First-principles data

delta-TiN by MACE-MPA-0 (machine-learned potential) → GH 163.9 GPa, VRH Young's modulus 401.4 GPa, C11 542.7 GPa, C12 92.23 GPa, C44 132.3 GPa, isotropic Poisson ratio (VRH) 0.224; vs observed: shear modulus = 176.2 GPa, Young's modulus = 450 GPa (298 K), C11 = 625 GPa (cubic), C12 = 165 GPa (cubic), C44 = 170 GPa (cubic), Poisson's ratio = 0.19 (polycrystal, 298 K)
MgSiN2 [P3m1] by PET-OMat-S+D3(BJ) (machine-learned potential) → GH 87.77 GPa, VRH Young's modulus 222.0 GPa, C11 295.4 GPa, C12 106.0 GPa, C13 68.03 GPa, C33 340.7 GPa; vs observed: MgSiN2 (Pna21): shear modulus = 113 GPa (powder), Young's modulus = 281 GPa (powder)
ZrVSiGe [Pmm2] by PET-OMat-S (machine-learned potential) → GH 48.60 GPa, VRH Young's modulus 128.2 GPa, isotropic Poisson ratio (VRH) 0.319, polycrystalline longitudinal sound velocity 5.503 km/s, polycrystalline transverse sound velocity 2.836 km/s, Debye temperature from elastic constants 370.0 K
Pb2CdSeTe2 [P3m1], at 3 GPa by DFT (LDA) → GH 24.90 GPa, VRH Young's modulus 66.69 GPa, C11 100.1 GPa, C12 49.02 GPa, C13 59.47 GPa, C33 86.64 GPa
Li2MnF6 [P42/mnm] by PET-OMat-S+D3(BJ) (machine-learned potential) → GH 31.70 GPa, VRH Young's modulus 80.08 GPa, C11 88.70 GPa, C12 51.99 GPa, C13 28.56 GPa, C33 111.6 GPa
Mg3P2 [P-3m1] by PET-OMAD-S (machine-learned potential) → GH 27.96 GPa, VRH Young's modulus 72.90 GPa, C11 113.4 GPa, C12 52.68 GPa, C13 33.74 GPa, C33 96.10 GPa
NiPd3 [Pm-3m], on the lattice of Al3Ni by SevenNet-0 (machine-learned potential) → GH 61.11 GPa, VRH Young's modulus 166.8 GPa, C11 240.8 GPa, C12 187.7 GPa, C44 105.7 GPa, isotropic Poisson ratio (VRH) 0.365
Mg6S3Te2Se [P31m] by PET-OMAD-S (machine-learned potential) → GH 12.18 GPa, VRH Young's modulus 33.46 GPa, C11 63.86 GPa, C12 37.92 GPa, C13 33.03 GPa, C33 62.09 GPa
CaCdZnS3 [P3m1] by MACE-MPA-0 (machine-learned potential) → GH 6.76 GPa, VRH Young's modulus 19.30 GPa, C11 62.39 GPa, C12 35.98 GPa, C13 31.40 GPa, C33 85.06 GPa
Ge4S7Se [P3m1] by PET-MAD-S 1.6+D3(BJ) (machine-learned potential) → GH 24.50 GPa, VRH Young's modulus 62.75 GPa, C11 143.9 GPa, C12 57.67 GPa, C13 12.56 GPa, C33 51.05 GPa
LiZnP [F-43m] by CHGNet 0.3.0 (machine-learned potential) → GH 12.84 GPa, VRH Young's modulus 35.68 GPa, C11 72.41 GPa, C12 44.64 GPa, C44 12.18 GPa, isotropic Poisson ratio (VRH) 0.390
zinc-blende GaSb [F-43m] by PET-MAD-S 1.6+D3(BJ) (machine-learned potential) → GH 28.93 GPa, VRH Young's modulus 73.05 GPa, C11 77.05 GPa, C12 38.44 GPa, C44 37.94 GPa, isotropic Poisson ratio (VRH) 0.263; vs observed: shear modulus = 34 GPa (polycrystal, 298 K), Young's modulus = 76 GPa (cubic, 298 K), C11 = 88.5 GPa (single crystal, 298 K, adiabatic), C12 = 40 GPa, C44 = 43.2 GPa (300 K), Poisson's ratio = 0.31 (zincblende)
Cu4SbAs [P4mm] by PET-OMAD-S (machine-learned potential) → GH 30.80 GPa, VRH Young's modulus 84.39 GPa, C11 151.0 GPa, C12 72.68 GPa, C13 87.87 GPa, C33 185.0 GPa
Hf3ZrN4 [Cmmm] by MACE-MPA-0 (machine-learned potential) → GH 129.2 GPa, VRH Young's modulus 334.8 GPa, isotropic Poisson ratio (VRH) 0.295, polycrystalline longitudinal sound velocity 6.083 km/s, polycrystalline transverse sound velocity 3.280 km/s, Debye temperature from elastic constants 478.9 K
YAlN2 [P4/mmm], on the lattice of YScN2 by DFT-PBEsol → GH 111.5 GPa, VRH Young's modulus 261.3 GPa, C11 301.5 GPa, C12 18.39 GPa, C13 78.43 GPa, C33 242.4 GPa
Ge3As4 [P-43m] by PBEsol+D3(BJ) (remark: doubtful) → GH 22.09 GPa, VRH Young's modulus 59.23 GPa, C11 84.42 GPa, C12 50.55 GPa, C44 26.40 GPa, isotropic Poisson ratio (VRH) 0.340
Cd3BiPAs2 [P-6m2] by MACE-MPA-0 (machine-learned potential) → GH 6.40 GPa, VRH Young's modulus 18.18 GPa, C11 51.29 GPa, C12 42.83 GPa, C13 16.20 GPa, C33 90.35 GPa
Ge2Sc2Te5 [Cm] by SevenNet-0 (machine-learned potential) → GH 18.30 GPa, VRH Young's modulus 46.79 GPa, isotropic Poisson ratio (VRH) 0.278, polycrystalline longitudinal sound velocity 3.316 km/s, polycrystalline transverse sound velocity 1.838 km/s, Debye temperature from elastic constants 196.8 K
Ga4AlSb5 [I-4m2] by DFT-PBE → GH 28.88 GPa, VRH Young's modulus 71.43 GPa, C11 88.26 GPa, C12 15.99 GPa, C13 31.52 GPa, C33 72.54 GPa
In2PAs [Pmn21] by DFT (r2SCAN) → GH 31.60 GPa, VRH Young's modulus 81.21 GPa, isotropic Poisson ratio (VRH) 0.285, hardness (Vickers, empirical estimate) 4.772 GPa, polycrystalline longitudinal sound velocity 4.519 km/s
SnGe2SiO8 [Imm2] by rigid-ion Morse (force field) → GH 75.42 GPa, VRH Young's modulus 206.5 GPa, isotropic Poisson ratio (VRH) 0.369, polycrystalline longitudinal sound velocity 7.813 km/s, polycrystalline transverse sound velocity 3.561 km/s, Debye temperature from elastic constants 559.0 K
Pb3Si [P63mc] by PET-OMat-S (machine-learned potential) → GH 4.61 GPa, VRH Young's modulus 13.13 GPa, C11 33.26 GPa, C12 23.11 GPa, C13 32.17 GPa, C33 41.66 GPa
GaAlBi2 [P-4m2] by optB88-vdW (remark: doubtful) → GH 18.30 GPa, VRH Young's modulus 47.02 GPa, C11 65.31 GPa, C12 16.24 GPa, C13 27.98 GPa, C33 52.81 GPa
CdBe5S3Te3 [P3m1] by PET-OMAD-S (machine-learned potential) → GH 32.21 GPa, VRH Young's modulus 82.89 GPa, C11 101.3 GPa, C12 36.93 GPa, C13 42.29 GPa, C33 147.2 GPa